{"formula": "trigonal InGaAlN3", "sg": "P3m1", "case": "neutral Ga vacancy defect (Vac_{Ga}) (site 2 of 2), 36-atom supercell, referenced to the pure elements", "xc": "DFT-PBEsol", "E_form [eV]": 7.55}
{"formula": "monoclinic Nb3Co3Ni5", "sg": "Cm", "xc": "DFT-PBE", "calculated band gap [eV]": 0.00}
{"formula": "orthorhombic ZrNbP", "sg": "Pnma", "case": "(001) slab, d_slab = 8.2 Å", "xc": "DFT-PBEsol", "density of states within about 0.2 eV of the Fermi energy [states/eV per atom]": 0.582}
{"formula": "LaAc", "sg": "P4/mmm", "xc": "DFT-PBEsol", "cell volume per atom [Å³ per atom]": 37.8}
{"formula": "LiGaO2", "sg": "Pna21", "case": "(010) surface, 9.6 Å film", "xc": "DFT (LDA)", "remark": "doubtful: it includes the strain energy of another functional's geometry", "E_surf [J/m2]": 1.60}
{"formula": "WMo3SeTe7", "sg": "Pm", "case": "sheet, 2 layers", "xc": "PBE+D3(BJ)", "remark": "doubtful", "work function [eV]": 4.45}
{"formula": "tetragonal LaNi2P2", "sg": "I4/mmm", "case": "(100) slab, d_slab = 8.0 Å", "xc": "DFT-PBE", "mean NN distance [Å]": 2.363, "extent of the slab's atomic coordinates along the surface normal [Å]": 6.252, "minimum atomic pair distance r_min [Å]": 2.187}
{"formula": "triclinic Zn2GaAl3O8", "sg": "P1", "case": "neutral O vacancy defect (Vac_{O}) (site 7 of 8), 28-atom supercell, referenced to the pure elements", "xc": "DFT-PBEsol", "E_form [eV]": 4.09}
{"formula": "willemite-II Si3N4", "sg": "I-43d", "case": "S substituting for N, 1 in 16", "measured": "undoped Si3N4 (amorphous): band gap = 5.0 eV (298 K)", "xc": "DFT-PBEsol", "calculated largest eigenvalue gap in the neighborhood of the Fermi level [eV]": 2.852, "calculated ε(lowest unoccupied) − ε(highest occupied) [eV]": 0.000}
{"formula": "orthorhombic WMoTe4", "sg": "Pmmn", "case": "freestanding sheet, 2L", "xc": "rVV10", "mean NN distance [Å]": 2.765, "vertical distance between the top and bottom atoms [Å]": 10.78, "average spacing between adjacent layers [Å]": 7.125}
{"formula": "TiCu", "case": "(100)-oriented film, roughly 8 angstroms thick", "xc": "DFT-PBE", "length of lattice vector a [Å]": 3.128, "b-axis length [Å]": 5.921, "mean NN distance [Å]": 2.579, "vertical distance between the top and bottom atoms [Å]": 6.131}
{"formula": "β-gallium sesquioxide", "case": "(100) slab, d_slab = 6.0 Å", "xc": "HSE06@PBE", "VBM depth below vacuum [eV]": 8.41}
{"formula": "TaNbMo2As8", "sg": "P1", "xc": "DFT-PBE", "formation energy [eV per atom]": -0.36}
{"formula": "orthorhombic Ru2Pt", "sg": "Immm", "case": "(001) slab, d_slab = 12.4 Å", "xc": "MACE-MPA-0 (machine-learned potential)", "E_surf [J/m2]": 3.15}
{"formula": "hexagonal Ca6Ag6SbAsP4", "sg": "P-6", "xc": "DFT-PBEsol", "cell volume per atom [Å³ per atom]": 20.2}
{"formula": "FeSi-type ruthenium monosilicide", "case": "(001) slab, d_slab = 4.7 Å", "xc": "SCAN", "remark": "doubtful: it includes the strain energy of another functional's geometry", "E_surf [J/m2]": 2.23}
{"formula": "orthorhombic SnGeSe2", "sg": "Pmc21", "case": "freestanding sheet, 3L", "xc": "DFT (LDA)", "remark": "doubtful", "EA [eV]": 4.58}
{"formula": "SrCaPCl", "sg": "P4/mmm", "xc": "DFT-PBE", "calculated Eg^dir [eV]": 0.204}
{"formula": "monoclinic Sn3Ge6Si", "sg": "Cm", "case": "neutral Li in an interstitial position (Li_{i}), 30-atom supercell, referenced to the pure elements", "xc": "vdW-DF-cx", "remark": "doubtful: it includes the strain energy of another functional's geometry", "E_form [eV]": -0.18}
{"formula": "rutile germanium(IV) oxide", "sg": "P42/mnm", "measured": "volume = 9.26 Å³/atom (diffraction)", "xc": "DFT-PBE", "cell volume per atom [Å³ per atom]": 9.8}
{"formula": "orthorhombic ZrMoIr2Si2", "sg": "Pmn21", "case": "(100) slab, d_slab = 3.8 Å", "xc": "DFT (LDA)", "remark": "doubtful: it includes the strain energy of another functional's geometry", "E_surf [J/m2]": 2.89}
{"formula": "orthorhombic GaAlN2", "sg": "C222", "case": "neutral N self-interstitial (N_{i}), biaxially strained by -1.5% in the (110) plane ({100} in cubic notation), cell of 32 atoms, elemental reference states", "xc": "MACE-MPA-0 (machine-learned potential)", "E_form [eV]": 4.06}
{"formula": "monoclinic HfPtS2Se2", "sg": "Pm", "case": "freestanding sheet, 2L", "xc": "r²SCAN+D3(BJ)", "remark": "doubtful", "EA [eV]": 4.83}
{"formula": "Mo3ReS8", "sg": "Pmm2", "xc": "PBE+D3(BJ)", "density of states within about 0.4 eV of the Fermi energy [states/eV per atom]": 0.242}